DFT results

1. BaAl2ZrO6 (P4/mmm, no. 123), P = 20 GPa: LDA computed smallest direct gap 2.149 eV
2. AgZnGaSe3 (Cm, no. 8), uniaxially strained by +0.5% along [010]: HSE06 computed smallest direct gap 1.095 eV, energy relative to the unstrained cell 0.119 meV/atom, uniaxial stress, positive in tension 0.312 GPa
3. CaAg2GeS4 (I-42m, no. 121), uniaxially strained by -1% along [001]: HSE06 computed smallest direct gap 1.763 eV, energy relative to the unstrained cell 0.389 meV/atom, uniaxial stress, positive in tension -0.531 GPa
4. chrysene (C18H12): SOGGA11-X computed smallest direct gap 4.735 eV; vs lab value: optical gap 3.3 eV (20 K, transmission EELS)
5. Sc2O3 (C2/m), +3.6% shear strain between [001] and [010]: DD-PBE0 computed smallest direct gap 6.068 eV; vs lab value: unstrained Sc2O3 (cubic, Ia-3): band gap 6.0 eV
6. Cu2ZnSiTe3S (Pc): GGA-PBEsol computed smallest direct gap 0.336 eV
7. C16H4Cl4N4 (P-1, no. 2), P = 1.5 GPa: r²SCAN computed smallest direct gap 1.755 eV
8. BeCuGaTe3 (Cc, no. 9): HSE06 computed smallest direct gap 1.887 eV
9. ScBN2 (P3m1, no. 156): evGW0@r2SCAN computed smallest direct gap 3.282 eV
10. Ge3AsO4F3 (P1): HSE06 computed smallest direct gap 4.946 eV
11. K2NiF4-type Ca2GeO4 (I4/mmm), +1% uniaxial strain along [110]: r²SCAN computed smallest direct gap 4.389 eV
12. vacancy-ordered double perovskite Rb2SeBr6, uniaxially strained by +1.2% along [111]: HSE06 computed smallest direct gap 2.912 eV, hole mass (harmonic mean over directions) 1.885 m_e, energy relative to the unstrained cell 0.148 meV/atom, uniaxial stress, positive in tension 0.163 GPa
13. In2GaAl2N5 (I-4m2): B3LYP computed smallest direct gap 2.542 eV
14. C10H9BrClNO2 (P21): r2SCANh computed smallest direct gap 4.917 eV
15. Ca2C (Fm-3m, no. 225): HSE06 computed smallest direct gap 0.846 eV
16. C5H8F4N2O (C2/c, no. 15), P = 1 GPa: GLLB-SC computed smallest direct gap 7.057 eV